monazite lanthanum(III) phosphate was studied in PBE0, where its calculated electronic band gap equals 8.27 eV. Measurements on it find a band gap of 8.7 eV.

Within r2SCAN0, KLuW2O8 in C2/c is found to have a calculated smallest direct band-gap energy E_g,dir of 6.28 eV.

Within revPBE, braunite Mn7SiO12 is found to have an elastic modulus C33 of 265 GPa, an elastic modulus C44 of 71.8 GPa and an elastic modulus C66 of 53.0 GPa.

Within GGA-PBE, galaxite (manganese(II) aluminate) is found to have a cell length a of 8.268 Å. Measurements on it find a = 8.258 Å (galaxite, spinel, 298 K, X-ray diffraction).

Within MS2, NiO in Fm-3m is found to have a local spin moment on Ni of 1.57 μ_B. In experiments on it, the ordered moment is 1.77 μB (rocksalt (cubic), antiferromagnetic, for Ni).

spinel Tm2CdS4 was studied in GGA-PBEsol, where its cell length a equals 11.015 Å. As measured, it has a = 11.085 Å (spinel).

Within PBE0, CaC2 in I4/mmm is found to have a calculated smallest direct band-gap energy E_g,dir of 4.54 eV.

Within optB88-vdW, MgAgAs-type ErPdSb is found to have a volume per atom of 23.4 Å³ per atom.